Calculated properties

Compound	Symmetry	Method	Mean atomic volume [Å³/atom]	expt.
CdCuK2F6	P4/mmm	DFT (r2SCAN)	15	-
Zn2RhLa8	C2/m	DFT (r2SCAN)	30	-
ThCaLi2S4	P2/m	DFT (r2SCAN)	22	-
Zr10CrSb5	I422	DFT (r2SCAN)	22	-
half-Heusler SnPtU	-	DFT (r2SCAN)	25	volume 24.14 Å³/atom (diffraction)
Ga3La5Ca	P6_3/mcm	DFT (r2SCAN)	29	-
GaCu2CoSc4	R-3m	DFT (r2SCAN)	17	-
Ag3O	P2_1/m	DFT (r2SCAN)	15	Ag3O (P-31m): volume 15.16 Å³/atom (diffraction)
Co8Mn4Ge3Si	R-3m	DFT (r2SCAN)	11	-
Zn2AuLaGe	I4mm	DFT (r2SCAN)	20	-
AlNi14Ti	P4/mmm	DFT (r2SCAN)	11	-
In2CuRh3	P4/mmm	DFT (r2SCAN)	15	-